At the r2SCAN level, ZnGa2SnN4 (Pmm2) shows a cell volume per atom of 12.4 A^3/atom. According to r2SCAN+D3(BJ), Sn3GeS2Se6 (P3m1) (+0.8% biaxial strain in the (0001) plane) (remark: without LO-TO splitting) has a maximum zone-center phonon frequency (no LO-TO splitting) of 327 1/cm. At the HSE06 level, NbCo2B4 (Immm) shows a D(E) averaged from about 0.2 eV below to about 0.2 eV above E_F of 0.187 states/eV per atom. Measurements on unstrained CuGeO3 (Pmma) find a volume of 11.95 Å³/atom (diffraction). According to rVV10, orthorhombic copper germanate (-1.5% uniaxial strain along [010]) (remark: not the ground state) has a cell volume per atom of 12.3 A^3/atom. At the PET-OMat-S (machine-learned potential) level, TaZnAl2 (I-4m2) shows a cell volume per atom of 15.8 A^3/atom. At the GW (G0W0 from r2SCAN) level, MgZnS2 (R-3m) shows a calculated electronic band gap of 3.69 eV. According to r2SCAN+SOC, MgTl2Cl4 (C2/m) has a calculated electronic band gap of 3.41 eV. According to PBEsol, Ca2YCu3 (P4/mmm) has a lowest optical phonon frequency at Γ (imaginary shown as negative) of 62.11 1/cm, a basal-plane ρ_e-ph at 300 K of 16.56 μΩ·cm, a c-axis resistivity due to electron-phonon scattering at 300 K of 35.74 μΩ·cm, an e-ph coupling constant of 0.379 and an electron mean free path at 300 K of 5.871 nm.